Stillinger-Weber (force field) run on ordered Hg0.25Zn0.75S0.75Se0.25 [R3m] (remark: without LO-TO splitting) finished: highest optical phonon frequency at Γ = 445 cm⁻¹
r2SCAN meta-GGA run on ordered Hg0.25Zn0.75S0.625Se0.375 [P3m1] (remark: without LO-TO splitting) finished: highest optical phonon frequency at Γ = 334 cm⁻¹
r2SCAN meta-GGA run on Zr2TiAg [P4/mmm] (remark: without LO-TO splitting) finished: highest optical phonon frequency at Γ = 242 cm⁻¹
DFT-LDA run on Sb2S2Se [R-3m] (remark: doubtful: it relaxed to a cell whose proportions differ from the given one's by over 8%; without LO-TO splitting) finished: highest optical phonon frequency at Γ = 279 cm⁻¹
PET-OMAD-S+D3(BJ) (machine-learned potential) run on Ga2Se2S [Cm], -4.5% biaxial strain in the (100) plane, other dimensions held (remark: without LO-TO splitting) finished: highest optical phonon frequency at Γ = 372 cm⁻¹
GGA-PBEsol run on Zr2NbC2N [P-3m1] (remark: without LO-TO splitting) finished: highest optical phonon frequency at Γ = 614 cm⁻¹
rVV10 run on ZnIn2O4 [R3m] (remark: without LO-TO splitting) finished: highest optical phonon frequency at Γ = 607 cm⁻¹
GGA-PBEsol run on Ta2Zr4C3 [P3m1] (remark: without LO-TO splitting) finished: highest optical phonon frequency at Γ = 601 cm⁻¹
BEEF-vdW run on NiPtAl2 [P4/mmm] (remark: without LO-TO splitting) finished: highest optical phonon frequency at Γ = 322 cm⁻¹
GGA-PBEsol run on FeNi3Al4 [P4/mmm], +1.2% biaxial strain in the (100) plane (remark: without LO-TO splitting) finished: highest optical phonon frequency at Γ = 358 cm⁻¹
HSE06 hybrid DFT run on AlB2-type VB2 [P6/mmm] (remark: without LO-TO splitting) finished: highest optical phonon frequency at Γ = 958 cm⁻¹
HSE06 hybrid DFT run on MgSc2In [P4/mmm] (remark: without LO-TO splitting) finished: highest optical phonon frequency at Γ = 270 cm⁻¹
r2SCAN meta-GGA run on ordered Zn0.5Cd0.5S0.5Se0.5 [Cm], +1% biaxial strain in the (001) plane, other dimensions held (remark: without LO-TO splitting) finished: highest optical phonon frequency at Γ = 290 cm⁻¹
PET-OMAD-S (machine-learned potential) run on fluorite-type Al2Cu [Fm-3m] (remark: without LO-TO splitting) finished: highest optical phonon frequency at Γ = 283 cm⁻¹
GGA-PBEsol run on ZrGeO4 [I4_1/a], +4.5% biaxial strain in the (001) plane, other dimensions held (remark: without LO-TO splitting) finished: highest optical phonon frequency at Γ = 671 cm⁻¹; vs experimental value: unstrained ZrGeO4 (I41/a): highest zone-centre phonon = 802 cm⁻¹ (powder, Raman spectroscopy)
r2SCAN meta-GGA run on Li3AgCl4 [R3m], -1% biaxial strain in the (0001) plane (remark: without LO-TO splitting) finished: highest optical phonon frequency at Γ = 426 cm⁻¹